Within PET-OMat-S (machine-learned potential), MgZn4Te5 (R3m) (remark: without LO-TO splitting) is found to have a maximum zone-center phonon frequency (no LO-TO splitting) of 274 1/cm. Within PBE, HfSnS4 (Pc) is found to have a ΔH_f of -0.84 eV/atom. Within PBEsol, the (11-20) surface of GaAlPSb (R3m) (6.1 Å thick film) is found to have a valence band maximum below the vacuum level of 5.05 eV. Within r2SCAN, the (100) surface of ZrTiGe2Si2 (C2) (6.6 Å thick film) is found to have a vacuum work function of 4.12 eV. The (001) surface of rock salt CsCl (Fm-3m) (3.4 Å thick film) was studied in HSE06, where its calculated smallest valence-to-conduction band gap at the same k-point equals 5.514 eV. Experiment gives bulk CsCl (Pm-3m) a band gap of 8.3 eV. The (001) surface of NaCl-type SnSe (6.0 Å thick film) was studied in PBE, where its valence band maximum below the vacuum level equals 4.16 eV. When SnSe (orthorhombic (GeS-type, Pnma)) is measured, the ionisation energy is 4.92 eV ((100) face, XPS secondary cut-off). Sr2NiTeO6 (I4/m) was studied in PBE, where its maximum local spin moment equals 1.568 Bohr magnetons. SnGeSi14 (Amm2) was studied in PET-MAD-S 1.6 (machine-learned potential), where its K_0 equals 82 GPa. Within r2SCAN+rVV10, the (010) surface of NbWGe2Si2 (Cm) (4.9 Å thick film) is found to have a vacuum work function of 4.82 eV. The (11-20) surface of Cu2InAlO4 (P-3m1) (7.7 Å thick film) was studied in HSE06, where its calculated electronic band gap equals 1.54 eV. A neutral N vacancy in HfZrN2 (P-6m2) (36-atom cell, from the pure elements) was studied in PBE, where its defect formation enthalpy ΔH_f equals 3.29 eV. Within HSE03, the (11-20) surface of Al3PAs2 (P3m1) (4.0 Å film) is found to have an electron affinity (EA) of 3.58 eV.